{"formula": "KBa2AsO5", "sg": "Immm", "xc": "r2SCAN", "remark": "doubtful", "hole effective mass (harmonic mean over directions) [m_e]": 2.413}
{"formula": "O2 Si1", "sg": "C2, #5", "xc": "PBEsol", "volume [Å³/atom]": 15.4, "observed": "O2 Si1 (P3221): volume = 12.56 Å³/atom (diffraction)"}
{"formula": "In3AlAs3P", "sg": "Pmm2", "xc": "HISS", "volume [Å³/atom]": 25.7}
{"formula": "AlIn3O4Cl4", "sg": "Fmm2", "xc": "HSE06+D3(BJ)", "hole effective mass (harmonic mean over directions) [m_e]": 1.533, "G_Hill [GPa]": 27.24, "VRH-averaged elastic modulus E [GPa]": 67.34, "highest zone-center phonon frequency of the computed cell [1/cm]": 716.5, "InOCl–AlOCl mixing energy (Pmmn endmembers as reference) [meV per atom]": 30.53, "Poisson's ratio (Hill)": 0.236}
{"formula": "magnesium tin oxide (MgSnO2)", "sg": "I4mm, #107", "case": "-0.5% biaxial strain parallel to (100)", "xc": "HSE06+D3", "c lattice constant [Å]": 9.189, "mass density [g/cm3]": 4.380, "mean nearest-neighbour distance [Å]": 2.046, "shortest O–neighbor distance in the first coordination shell [Å]": 2.009, "distance from O to its farthest first-shell neighbor [Å]": 2.150}
{"formula": "magnesium lanthanum nickel arsenide (MgLaNi2As2)", "sg": "P-3m1, #164", "xc": "PBEsol", "elastic modulus C33 [GPa]": 149.5, "elastic modulus C44 [GPa]": 56.99, "isotropically averaged Drude plasma energy [eV]": 3.827, "bare in-plane plasma frequency ωp,ab [eV]": 3.644, "c-axis Drude plasma frequency [eV]": 4.170, "bulk resistivity × MFP, directional mean [10⁻¹⁶ Ω m²]": 15.97}
{"formula": "Cl1 I5 In2 Pb1", "sg": "P1, #1", "xc": "PBEsol", "hole effective mass (harmonic mean over directions) [m_e]": 1.209, "G_Hill [GPa]": 3.53, "VRH-averaged elastic modulus E [GPa]": 9.53, "highest zone-center phonon frequency of the computed cell [1/cm]": 199.9, "In2PbI6–In2PbCl6 mixing energy (R3 endmembers as reference) [meV per atom]": 11.31, "Poisson's ratio (Hill)": 0.351}
{"formula": "calcium magnesium titanium oxide (CaMgTi4O8)", "sg": "Amm2, #38", "xc": "PBEsol+DMFT", "largest persistent d-electron local moment in the paramagnet [μ_B]": 0.274, "largest instantaneous d-electron local moment [μ_B]": 1.362, "quasiparticle mass enhancement": 1.469}
{"formula": "Cd1 O6 Se1 Zr1", "sg": "P312, #149", "xc": "LDA+U", "bulk modulus [GPa]": 135}
{"formula": "silver indium gallium oxide (Ag4InGaO8)", "sg": "I-4, #82", "xc": "PBEsol", "formation energy per atom [eV per atom]": -0.59}
{"formula": "manganese cobalt selenide (MnCo3Se4)", "sg": "P-43m, #215", "xc": "r2SCAN", "remark": "doubtful", "volume [Å³/atom]": 22.2}
{"formula": "TiNb4 intermetallic", "sg": "R-3m, #166", "xc": "r2SCAN", "electronic DOS in a window of about ±0.2 eV centered on the Fermi energy [states/eV per atom]": 1.429, "isotropically averaged Drude plasma energy [eV]": 5.539, "bare in-plane plasma frequency ωp,ab [eV]": 5.729, "c-axis Drude plasma frequency [eV]": 5.136, "bulk resistivity × MFP, directional mean [10⁻¹⁶ Ω m²]": 7.005, "ρλ figure of merit for basal-plane transport [10⁻¹⁶ Ω m²]": 6.631}
{"formula": "O4 Pb1 Si1", "sg": "P2221, #17", "xc": "PBEsol", "remark": "without LO-TO splitting", "highest optical phonon frequency at Γ [1/cm]": 1021}
{"formula": "ordered Ga0.2Al0.8N", "sg": "I-4, #82", "xc": "DD-PBE0", "theoretical Eg^dir [eV]": 5.482}
{"formula": "zircon-type BiVO4", "xc": "PBEsol", "lowest q = 0 optical phonon frequency ν_opt (minus sign if imaginary) [1/cm]": 71.01, "lattice thermal conductivity at 300 K, averaged over x, y and z [W m-1 K-1]": 2.502, "lattice thermal conductivity κ⊥ (normal to c) at 300 K [W m-1 K-1]": 2.147, "lattice thermal conductivity parallel to c (300 K) [W m-1 K-1]": 3.213, "directionally averaged lattice thermal conductivity at 300 K without isotope scattering [W m-1 K-1]": 2.503, "observed": "BiVO4 (C2/c): thermal conductivity = 1.74 W/(m K) (polycrystal, 96% dense, 295 K, laser flash diffusivity with DSC heat capacity)"}
{"formula": "Ti3In intermetallic", "sg": "Fmmm, #69", "xc": "r2SCAN+D3(BJ)-ATM", "theoretical bandgap energy [eV]": 0.00}
{"formula": "Hf5SnSe12", "sg": "F222", "xc": "PBEsol", "mass density [g/cm3]": 7.190, "mean nearest-neighbour distance [Å]": 2.652, "a-axis lattice constant [Å]": 7.531, "cell parameter along the b axis [Å]": 10.73, "c lattice constant [Å]": 22.39, "mean interatomic distance between tin and its 4 nearest neighbouring atoms [Å]": 2.705}
{"formula": "lutetium aluminum chloride (LuAlCl6)", "sg": "C2, #5", "xc": "DD-r2SCANH+SOC", "theoretical bandgap energy [eV]": 8.14}
{"formula": "barium strontium oxide (Ba2SrO3)", "sg": "Immm, #71", "case": "uniaxial strain ∥ [010]: +1.5%", "xc": "PBEsol", "volume [Å³/atom]": 19.5}
{"formula": "Be1 Br1 Cl2 Cs1", "sg": "Cc, #9", "xc": "r2SCAN", "a-axis lattice constant [Å]": 7.424, "cell parameter along the b axis [Å]": 14.16, "c lattice constant [Å]": 5.974, "mass density [g/cm3]": 3.096, "mean nearest-neighbour distance [Å]": 2.346, "interaxial angle β in the conventional cell [deg]": 90.12}
{"formula": "α-SrSiO3", "sg": "C2/c", "case": "+2.4% biaxial strain in the (001) plane", "xc": "PBEsol", "strain energy [meV per atom]": 5.306, "mean in-plane stress σ∥ (positive = tensile) [GPa]": 2.337}
{"formula": "Rh2CdCu3", "sg": "Cmmm", "case": "on the lattice of Rh2CdZn3", "xc": "PBEsol", "lowest q = 0 optical phonon frequency ν_opt (minus sign if imaginary) [1/cm]": 78.47}
{"formula": "C1 Si2 Sn1", "sg": "Fmm2, #42", "xc": "PET-OMAD-S (machine-learned potential)", "bulk modulus [GPa]": 101}
{"formula": "lithium thallium bromide (Li3Tl2Br5)", "sg": "C2/m, #12", "case": "-0.5% biaxial strain parallel to (001)", "xc": "r2SCAN", "distance from Br to its farthest first-shell neighbor [Å]": 2.835, "strain perpendicular to the (001) plane [%]": 0.464}
{"formula": "rhombohedral LaGaO3", "sg": "R-3c, #167", "case": "uniaxial strain ∥ [1-100]: +1.2%", "xc": "HSE06", "theoretical bandgap energy [eV]": 5.38, "observed": "unstrained LaGaO3 (Pnma): band gap = 4.4 eV"}
{"formula": "Si9Ge3N16", "sg": "P1", "xc": "LDA", "remark": "doubtful", "hole effective mass (harmonic mean over directions) [m_e]": 1.496}
{"formula": "TaW5Ti2", "sg": "I4/mmm", "xc": "PBEsol", "elastic modulus C33 [GPa]": 347.4, "elastic modulus C44 [GPa]": 63.35, "Poisson's ratio (Hill)": 0.370, "polycrystalline P-wave velocity [km/s]": 4.670, "polycrystalline transverse sound velocity [km/s]": 2.121, "Debye temperature ΘD from the average sound velocity [K]": 283.9}
{"formula": "calcium palladium oxide (CaPdO3)", "sg": "P63mc, #186", "xc": "HSE06", "volume [Å³/atom]": 13.7}
{"formula": "Ag1 C1 N1 S1", "sg": "Pnnm, #58", "case": "+1.5% biaxial strain parallel to (001)", "xc": "HSE06", "theoretical Eg^dir [eV]": 3.381, "strain energy [meV per atom]": 0.524, "mean in-plane stress σ∥ (positive = tensile) [GPa]": 0.233}
{"formula": "indium aluminum telluride (InAlTe3)", "sg": "Cmc21, #36", "xc": "SevenNet-l3i5+D3(BJ) (machine-learned potential)", "volume [Å³/atom]": 31.6}
{"formula": "LaYW2N6", "sg": "Amm2", "xc": "r2SCAN", "highest zone-center phonon frequency of the computed cell [1/cm]": 972.3, "YWN3–LaWN3 mixing energy (Cmcm endmembers as reference) [meV per atom]": 18.60}
{"formula": "C1 Si7", "sg": "P-4m2, #115", "case": "-0.5% biaxial strain parallel to (001)", "xc": "optB88-vdW", "volume [Å³/atom]": 17.9}